Simulation summary

Zr3Cr2N5 (C2/m); DFT-HSE06; calculated band gap: 0.00 eV
(100) RbCa2Cl5 surface (Immm), slab thickness = 8.4 Å; DFT-r2SCAN; calculated band gap: 5.29 eV
(010) Sc2AlNbO7 surface (Cm), slab thickness = 4.4 Å; DFT-r2SCAN; calculated band gap: 3.84 eV
(11-20) ordered Mg0.5Hg0.25Zn0.25S surface (P3m1), slab thickness = 9.9 Å; HSEsol; calculated band gap: 2.70 eV
Al2GaB3N6 (P31m); HSE06@PBE; calculated band gap: 5.35 eV
(100) VPd surface (Pnma), slab thickness = 4.6 Å; vdW-DF3-opt2; calculated band gap: 0.00 eV
(001) ZrPtGa2 surface (Pnma), slab thickness = 19.7 Å; r2SCAN+SOC; calculated band gap: 0.00 eV
La4N2O, film with its surfaces parallel to the (11-20) planes, about 9 Å thick, orientation given in the ordered crystal's axes, with gadolinium in place of the outermost lanthanum; DFT-HSE06; calculated band gap: 0.00 eV
Sc5AgSe6S2 (R3m); DFT-HSE06; calculated band gap: 2.20 eV
(100) ordered Hf0.5Ti0.5B2 surface (I-4m2), slab thickness = 4.8 Å; DFT (LDA); calculated band gap: 0.00 eV
palmierite-type Sr3V2O8; vdW-DF3-opt2; calculated band gap: 3.75 eV [lab value: optical gap 3.75 eV (powder, diffuse reflectance edge)]
(110) YbBr2 surface (Pnnm), slab thickness = 9.3 Å; sX-LDA (remark: 4f levels left out); calculated band gap: 4.93 eV
(010) ZnMoO4 surface (P21/c), slab thickness = 10.2 Å; DFT-r2SCAN; calculated band gap: 4.04 eV [lab value: bulk ZnMoO4 (wolframite, P2/c): band gap 3.22 eV]
(100) Ba2CdB2O6 surface (C2/m), slab thickness = 12.7 Å; HSE03; calculated band gap: 3.84 eV
IrAl3 (P42/mnm); DFT-r2SCAN; calculated band gap: 0.00 eV
TaTiNb2Zn12 (I4/mmm); DFT-HSE06; calculated band gap: 0.00 eV
Sr4Cu2Al3 (C2/m); optPBE-vdW; calculated band gap: 0.00 eV
BaY3Ru (Pmma), (001) surface, 13.3 Å film; HISS; calculated band gap: 0.00 eV
LaScIn (P4/nmm), (001) surface, 7.8 Å film; DFT-HSE06; calculated band gap: 0.00 eV
(010) CsVSSe2 surface (P-1), slab thickness = 13.1 Å; DFT-PBEsol; calculated band gap: 0.00 eV
In6Sn7 (R-3m); TASK; calculated band gap: 0.00 eV
(100) HfGaAl surface (P4/nmm), slab thickness = 3.8 Å; DFT-HSE06; calculated band gap: 0.00 eV
(100) SrLaGaO4 surface (I4mm), slab thickness = 3.8 Å; HSE12; calculated band gap: 4.49 eV
HfTaSSe3 (Pm); TM; calculated band gap: 0.00 eV
ScMoO4F (C2/m); MS0; calculated band gap: 4.22 eV
Ni3Sb2As2 (P21/c); DFT-HSE06; calculated band gap: 0.00 eV
Cu2Bi2HfO4S2 (Fmmm); SCAN0; calculated band gap: 2.36 eV
ordered Sn0.8Ge0.2Te (I4); HSEsol; calculated band gap: 0.68 eV
Mo2STe3 (C2/m); r2SCAN+rVV10; calculated band gap: 0.59 eV
TlMnAsI6 (P312), (11-20) surface, 3.7 Å film; DFT-HSE06; calculated band gap: 2.27 eV
Ga6Te2Se3S (Cm); HSE06+D3(BJ); calculated band gap: 2.04 eV
Cs2Ga2As2O, film with its surfaces parallel to the (110) planes, about 8 Å thick, orientation given in the ordered crystal's axes, with thallium in place of the outermost cesium; HISS; calculated band gap: 2.19 eV